First-principles data

Task: estimate the r2SCAN result for Mo2SiGe in P21.
Answer: heat of formation -0.19 eV per atom

Q: What does AM05 give for Cd4Se3S in P-43m (remark: doubtful: it includes the strain energy of another functional's geometry)?
A: The mixing energy relative to CdS and CdSe in the F-43m structure is 4.456 meV/atom.

Q: What does PBE give for an intermetallic AgAl(11-20) slab in P-6m2 (8.9 Å slab)?
A: The surface energy γ is 0.85 J/m^2.

Task: estimate the PBE result for the neutral V(Mo) defect in tantalum molybdenum selenide (TaMoSe4) in P-6m2 (24-atom supercell).
Answer: D(E) averaged from about 0.4 eV below to about 0.4 eV above EF 0.703 states/eV per atom

Q: What does PBE give for a (110) slab of silver selenide (AgSe) in F-43m (4.2 Å slab)?
A: The D(E) averaged from about 0.2 eV below to about 0.2 eV above EF is 1.145 states/eV per atom.

Q: What does LDA give for manganese silver iridium nitride (Mn9Ag2IrN3) in P-3m1?
A: The total magnetic moment per atom is 1.81 μ_B/atom.

Q: What does PBE give for the neutral V(Na) defect in potassium sodium gallium phosphide (K2NaGaP2) in C2/c (24-atom supercell)?
A: The max. atomic spin moment ms is 0.097 Bohr magnetons.

Q: What does HSEsol give for the (010) surface of AgBiS in Pnma (4.4 Å film)?
A: The calculated band gap Eg is 0.85 eV.

Task: estimate the PBE result for an intermetallic TiNb(100) slab in Cmmm (8.2 Å slab).
Answer: D(E) averaged from about 0.2 eV below to about 0.2 eV above EF 1.358 states/eV per atom

Q: What does PBE0@PBE give for a Ge5Si(010) slab in Imm2 (H-capped slab of thickness 12.1 Å)?
A: The calculated minimum direct band gap is 2.164 eV.

Q: What does LDA give for a (110)-oriented slab of thallium iodide (TlI) (roughly 15 angstroms thick)?
A: The calculated band gap Eg is 1.46 eV.

Task: estimate the WC result for a (11-20) film of BaSi2 (about 10 Å thick, with Sr for the outermost Ba).
Answer: work function Φ 3.56 eV

Q: What does r2SCAN give for Ca2Ir2SO5 in Cm?
A: The D(E) averaged from about 0.4 eV below to about 0.4 eV above EF is 0.575 states/eV per atom and the max. atomic spin moment ms is 0.000 Bohr magnetons.

Q: What does PBEsol give for Nb4As3P in Cm?
A: The atomic volume is 16.7 Å³ per atom.

Task: estimate the r2SCAN result for orthorhombic TiNiSi in Pnma.
Answer: D(E) averaged from about 0.4 eV below to about 0.4 eV above EF 0.468 states/eV per atom

Q: What does PET-MAD-S 1.6 (machine-learned potential) give for rock-salt zinc telluride?
A: The GH is 31.73 GPa, the Young's modulus (Voigt–Reuss–Hill average) is 79.95 GPa, the C11 is 103.3 GPa, the C12 is 31.53 GPa, the C44 is 29.22 GPa and the Hill-averaged Poisson ratio is 0.260.
When ZnTe (F-43m) is measured, the shear modulus is 23.5 GPa, the Young's modulus is 61.1 GPa and the Poisson's ratio is 0.3 (isotropic average of measured elastic constants).

Q: What does PBE+D3(BJ) give for an ultrathin sheet of Si2AsP in Cm (2L)?
A: The mean NN distance is 2.304 Å, the vertical distance between the top and bottom atoms is 11.42 Å and the average layer spacing d_avg is 6.654 Å.

Task: estimate the PBE result for the (0001) surface of TiW4 in R-3m (9.2 Å film).
Answer: surface energy γ 3.22 J/m^2

Q: What does PBEsol+D3 give for a monoclinic InGaO3(100) slab in C2/m (19.1 Å slab)?
A: The valence band maximum below the vacuum level is 6.78 eV.

Q: What does r2SCAN+rVV10 give for Sn2Ge2Se2TeS in Pm?
A: The B0 is 29 GPa.

Task: estimate the PBE result for Ca2ZnCdO4 in P-42m.
Answer: heat of formation -1.97 eV per atom

Task: estimate the PBE result for palladium platinum germanide (PdPt5Ge3) in Amm2.
Answer: heat of formation -0.34 eV per atom

Task: estimate the PBEsol result for SnGe in P63mc.
Answer: heat of formation 0.04 eV per atom

Q: What does LDA give for ZrTiV2Co4Si4 in Pm (remark: doubtful: it includes the strain energy of another functional's geometry)?
A: The heat of formation is -0.70 eV per atom.